First-principles data

PBEsol+DMFT at 600 K, paramagnetic gives Ba2TiTaO6 (space group Fm-3m) (double counting: following, kelvin: 600) an energy gap from paramagnetic DMFT of 0.0 eV, a m*/m_DFT from DMFT of 1.9, a Sommerfeld coefficient γ per formula unit from DMFT of 14.0 mJ/(mol K²), a largest long-lived local moment of the paramagnet along a single axis from dynamical mean-field theory of 0.5 μB and a max. local √⟨m_z²⟩ (DMFT) of 1.31 μB. r2SCAN predicts that YScPt₂ (space group Pbcm) has a volume per atom of 20.3 Å³ per atom. PBE gives TaReB (space group Pmma) a compression modulus of 313 GPa. r2SCAN predicts that MgCoNiGa (space group F-43m) has a mass per unit volume of 6.98 g/cm3, a crystal binding energy relative to isolated atoms of 3.68 eV/atom and a total density of states (TDOS) at E_F of 0.29 per eV per atom. r2SCAN gives rubidium aluminate (RbAlO₂) (space group P2/m) a volume per atom of 16.2 Å³ per atom. In the lab, RbAlO2 (Fd-3m) shows a volume of 15.47 Å³/atom (diffraction). PBE gives rubidium hexachloroantimonate(V) (RbSbCl₆) (space group F-43m) a calculated band gap E_g of 1.58 eV. PET-OMat gives U4Os7Si6 (space group Im-3m) a MLIP-predicted thermal pressure coefficient αK_T at 300 K of 4.16 MPa/K. r2SCAN+rVV10 gives TaSe₄ (space group C2/m) an enthalpy of formation of -0.38 eV/atom. r2SCAN+rVV10 gives Ba₂PtI₂ (space group P-3m1) (non-spin-polarized) an enthalpy of formation of -1.42 eV/atom. PBE predicts that LaCo₂Zn₂ (space group I4/mmm) has an enthalpy of formation of -0.13 eV/atom. r2SCAN predicts that ZrIn₄ (space group Cmcm) has a mass per unit volume of 7.96 g/cm3, a crystal binding energy relative to isolated atoms of 3.25 eV/atom and a total density of states (TDOS) at E_F of 0.59 per eV per atom. r2SCAN with spin-orbit coupling gives cubic rubidium lead fluoride a valence-band-edge spin splitting calculated with r²SCAN of 0.000 meV, a Rashba parameter at the VBM (r2SCAN) of 0.00 eV Å, a r²SCAN spin-splitting energy ΔE at the CBM of 0.000 meV, a r2SCAN Rashba coefficient α_R at the CBM of 0.00 eV Å and a ΔE_valley (VBM, r2SCAN) of 0.000 meV.